First-principles data

Cu-Al compound Cu₄Al (P2₁3, #198), +2% biaxial strain in the (110) plane; EAM (force field); energy relative to the unstrained cell 2.672 meV/atom; mean in-plane stress, positive in tension 1.633 GPa
Ag3BiSe4 (Pc); SOGGA; calculated band gap 0.00 eV
PbC₂O₄ (lead(II) oxalate) (C2/c, #15), +0.8% biaxial strain in the (010) plane; r2SCAN+rVV10; volume 13.0 Å³ per atom
Sr3Pb2O7 (I4/mmm); LAK (remark: doubtful); hole mass (harmonic mean over directions) 1.054 m_e
CTe₂ (carbon ditelluride) (P4₂/mnm, #136), at 2 GPa; DFT-LDA; volume 27.0 Å³ per atom
C₅H₉NO₃S (P1, #1), at 1.5 GPa; rVV10 (remark: without LO-TO splitting); highest zone-center phonon frequency 3339 cm⁻¹ [experiment: C5H9NO3S (P1) at ambient pressure: highest zone-centre phonon = 3390 cm⁻¹ (FTIR)]
Al2 Ga1 Ge1 Rh1 Sc3 Sn1 (Imm2, #44); r2SCAN meta-GGA; formation energy -0.82 eV per atom
CuFe2IO6 (R3), on the lattice of CuNi2IO6; GGA-PBEsol; net magnetic moment 0.60 μB per atom